DFT results

| Crystal | Space group | System | Theory | Remark | Result | measured |
|---|---|---|---|---|---|---|
| FeV2O4 | Fd-3m | - | r²SCAN+U | - | E_form -2.2 eV/atom | - |
| tetragonal ordered InSb0.5As0.5 | P-4m2, no. 115 | - | r²SCAN+rVV10 | - | E_form -0.3 eV/atom | - |
| LuFe4B | P6/mmm | - | r2SCAN | - | B_0 162 GPa | - |
| monoclinic NaMnB2O5 | C2/c, no. 15 | element: Na | r2SCAN | - | average Na binding energy 3.46 eV/atom; V_avg for 100% Na extraction 3.46 V; relative volume increase over the lattice with all sodium extracted 15.7 %; ΔE vs. competing phases (all Na extracted) 87 meV/atom; average voltage for full Na extraction 3.46 V | - |
| triclinic Li3AlS3 | P1, no. 1 | - | r²SCAN+rVV10 | - | atomic volume 18 Å3/atom | - |
| trigonal Rb2Pb3O7 | P31m, no. 157 | - | r²SCAN+rVV10 | - | atomic volume 18 Å3/atom | - |
| triclinic KNaB2S4 | P-1, no. 2 | - | r²SCAN+rVV10 | - | atomic volume 20 Å3/atom | - |
| rhombohedral CsLi2As | R-3m, no. 166 | - | r²SCANh | - | atomic volume 27 Å3/atom | - |
| cubic AcTiO3 | Pm-3m, no. 221 | - | r2SCAN | - | total magnetic moment per atom 0.0 μB per atom | - |
| rhombohedral LaEuAl2O6 | R32, no. 155 | - | PBE | - | calculated band-gap energy 0.0 eV | - |
| Rb6Te2O9 | C2/c | - | DD-r²SCANH with spin-orbit coupling | - | minimum direct energy gap less the fundamental gap with the dielectric-dependent hybrid DD-r²SCANH 0.00 eV | - |
| tetragonal MgMn2O4 (magnesium manganite) | P4_122, no. 91 | - | r2SCAN | the magnetic order is undecided | max. atomic moment 3.86 μB; J_s 0.32 T; min(E_non-FM) − E_FM -36 meV per magnetic atom | MgMn2O4 (phase not stated): saturation moment per atom 0.029 μB (4.2 K, approximate) |
| trigonal CsBe2Br2F3 | P-3m1, no. 164 | - | HSE06 | - | calculated band-gap energy 6.1 eV | - |
| hexagonal GdMg2 | P6/mmm, no. 191 | - | PBE | - | density ρ 4.30 g/cc; energy above the convex hull of competing phases 13 meV/atom; cohesive energy (E_coh) 2.31 eV/atom; DOS at E_F 0.76 per eV per atom | - |
| orthorhombic YTh2SiN5 | Pna2_1, no. 33 | - | G0W0 from r²SCAN, before the exciton | - | one-shot GW bandgap before subtracting the exciton binding energy 2.98 eV | - |
| orthorhombic Cs2BeSn | Cmcm, no. 63 | spin-restricted | r2SCAN | - | E_form 0.0 eV/atom | - |
| orthorhombic BeB7 | Ima2, no. 46 | - | r²SCAN+rVV10 | - | E_form -0.1 eV/atom | - |
| Nd3Ta2N6 | I4/mmm | - | r2SCAN | - | atomic volume 15 Å3/atom | - |
| monoclinic CrCO3 | C2/c, no. 15 | - | r²SCAN+U | - | total magnetic moment per atom 0.0 μB per atom | - |
| pyrochlore lanthanum hafnium oxide | Fd-3m, no. 227 | - | HSE06 | - | calculated minimum vertical gap between the valence and conduction bands 5.96 eV; calculated energy gap including spin-orbit interaction 5.88 eV; density ρ 7.96 g/cc; energy above the convex hull of competing phases -66 meV/atom | density 7.84 g/cm³ (pyrochlore); La2Hf2O7 (pyrochlore, Fd-3m): optical gap 5.55 eV (film, indirect, annealed at 950 C, transmittance Tauc plot) |
| monoclinic Na11Pt2Au7 | C2/m, no. 12 | - | r2SCAN | - | E_form -0.3 eV/atom | - |
| Mn2O3 | C2/c | - | r²SCAN+U | - | max. atomic moment 3.29 μB; J_s 0.00 T; min(E_non-FM) − E_FM -14.7 meV per magnetic atom | Mn2O3 (Pbca): ordered moment 3.1 μB (for Mn, 2 K, neutron powder diffraction) |
| AcBiTe | I4/mmm | - | HSE06 | - | calculated band-gap energy 0.0 eV | - |
| rhombohedral Ga3O3(PO4) | R3m, no. 160 | - | PBE | - | density ρ 4.62 g/cc; energy above the convex hull of competing phases 18 meV/atom; cohesive energy (E_coh) 4.98 eV/atom | density 4.807 g/cm³ (single crystal, 293 K, X-ray density, single-crystal XRD) |
| trigonal FeAu3Zn2 | P-3m1, no. 164 | - | PBE | - | E_form -0.1 eV/atom | - |
| trigonal RbK2TbV2O8 | P-3m1, no. 164 | - | r²SCAN+rVV10 | - | B_0 54 GPa | - |
| KCdAs | P-6m2 | - | r²SCAN+rVV10 | - | atomic volume 30 Å3/atom | - |
| rhombohedral KW2N3 | R3m, no. 160 | - | r2SCAN | - | calculated band-gap energy 0.0 eV | - |
| tetragonal HfW2O6 | P4_2/mnm, no. 136 | - | r2SCAN | - | density ρ 10.19 g/cc; energy above the convex hull of competing phases 171 meV/atom; cohesive energy (E_coh) 6.87 eV/atom; DOS at E_F 0.25 per eV per atom | - |
| cubic FeCoNiSi | F-43m, no. 216 | - | r2SCAN | - | max. atomic moment 2.99 μB; J_s 0.00 T; magnitude of the spin polarisation of the Fermi-level density of states 0.0 %; min(E_non-FM) − E_FM -17 meV per magnetic atom | - |
| LaScGe | Pnma | - | r2SCAN | - | atomic volume 26 Å3/atom | - |
| cubic Cs2PtBr6 (cesium hexabromoplatinate) | Fm-3m, no. 225 | spin-restricted | PBE | - | calculated minimum vertical gap between the valence and conduction bands 1.45 eV | Cs2PtBr6 (Fm-3m): optical gap 1.88 eV (powder) |